Computed values

Crystal  Space group  Case  observed  Functional  EA [eV]
ε-molybdic anhydride  -  atomically thin sheet, 1 layer  MoO3 (Pnma): electron affinity 6.4 eV  PBE  6.82
orthorhombic stannous selenide  No. 62  atomically thin sheet, 3 layers  SnSe (orthorhombic (GeS-type, Pnma)): electron affinity 4.03 eV ((100) face, photoemission plus optical absorption)  LDA  3.85